* BaCrF6 (R-3m), at 4 GPa: r2SCAN+rVV10 (remark: doubtful: the run may have ended in a false, metastable or unconverged electronic or spin state) near-Fermi-level density of states (DOS, window half-width ≈ 0.2 eV) 0.614 states/eV per atom
* Zr$_3$O$_4$ (zirconium oxide) (#139): HISS near-Fermi-level density of states (DOS, window half-width ≈ 0.2 eV) 0.169 states/eV per atom
* WMoVC$_3$ (tungsten molybdenum vanadium carbide) (#174): GGA-PBEsol near-Fermi-level density of states (DOS, window half-width ≈ 0.2 eV) 0.476 states/eV per atom, G$_{Hill}$ 222.9 GPa, Hill-averaged Young's modulus 553.1 GPa, elastic modulus C$_{11}$ 594.2 GPa, elastic modulus C$_{12}$ 230.8 GPa, elastic modulus C$_{13}$ 175.6 GPa
* Ti-Ag-Cu compound TiAgCu (#107): AM05 near-Fermi-level density of states (DOS, window half-width ≈ 0.2 eV) 0.763 states/eV per atom, Fermi-surface average of v$_F$ 1.673 10⁵ m/s, largest local magnetic moment (spin contribution) 0.028 μB
* L12-ordered Fe$_3$Pt, biaxially strained by +2.4% in the (110) plane: r2SCAN+rVV10 near-Fermi-level density of states (DOS, window half-width ≈ 0.2 eV) 0.677 states/eV per atom, Fermi-surface average of v$_F$ 3.763 10⁵ m/s, degree of spin polarisation around E$_F$ -69.21 %, largest local magnetic moment (spin contribution) 3.105 μB, total energy per atom referenced to zero strain -3.339 meV per atom, mean biaxial stress (tension positive) 2.043 GPa; vs measured: unstrained Fe3Pt (Pm-3m): ordered moment = 2.7 μB (for Fe)
* Zr4TiGa (P4/mmm): r²SCAN near-Fermi-level density of states (DOS, window half-width ≈ 0.2 eV) 1.055 states/eV per atom, Drude plasma energy ħω_p averaged over directions 3.922 eV, ab-plane unscreened plasma frequency 4.353 eV, Drude plasma energy ħω_p along the c axis 2.873 eV, (ρλ)_avg over directions 11.85 10⁻¹⁶ Ω m², in-plane ρ$_0$ × λ (⊥ c) 9.306 10⁻¹⁶ Ω m²
* TiRu2RhAl2 (Cmmm): GGA-PBEsol near-Fermi-level density of states (DOS, window half-width ≈ 0.2 eV) 0.415 states/eV per atom
* VAg3Cu2 (P4/mmm): HISS+SOC (remark: not the ground state; doubtful) near-Fermi-level density of states (DOS, window half-width ≈ 0.2 eV) 0.355 states/eV per atom
* Ba4As (Pm-3m): GGA-PBEsol near-Fermi-level density of states (DOS, window half-width ≈ 0.2 eV) 1.419 states/eV per atom, G$_{Hill}$ 9.17 GPa, Hill-averaged Young's modulus 23.33 GPa, elastic modulus C$_{11}$ 40.20 GPa, elastic modulus C$_{12}$ 5.49 GPa, elastic modulus C$_{44}$ 5.81 GPa
* 3R-tantalum disulfide: HSEsol near-Fermi-level density of states (DOS, window half-width ≈ 0.2 eV) 0.614 states/eV per atom, Fermi-surface average of v$_F$ 3.333 10⁵ m/s
* IrIn2 (P-62m): HSE near-Fermi-level density of states (DOS, window half-width ≈ 0.2 eV) 0.267 states/eV per atom
* Ir-Pd-Al compound IrPd$_3$Al$_4$ (#123): PBEsol+SOC near-Fermi-level density of states (DOS, window half-width ≈ 0.2 eV) 0.285 states/eV per atom
* Y-Cu-Al compound YCuAl (#12): HSEsol near-Fermi-level density of states (DOS, window half-width ≈ 0.2 eV) 0.476 states/eV per atom
* vanadium aluminum carbide MAX phase, biaxially strained by -1% in the (11-20) plane: HSE near-Fermi-level density of states (DOS, window half-width ≈ 0.2 eV) 0.408 states/eV per atom, total energy per atom referenced to zero strain 3.135 meV per atom, mean biaxial stress (tension positive) -4.271 GPa
* Ag-Zn compound AgZn$_2$ (#164): AM05 near-Fermi-level density of states (DOS, window half-width ≈ 0.2 eV) 0.238 states/eV per atom, Fermi-surface average of v$_F$ 12.40 10⁵ m/s, elastic modulus C$_{12}$ 91.09 GPa, elastic modulus C$_{13}$ 71.10 GPa
* Pt$_2$Te (platinum telluride) (#194), +1.5% strain applied along the [1-100] axis: BEEF-vdW near-Fermi-level density of states (DOS, window half-width ≈ 0.2 eV) 0.498 states/eV per atom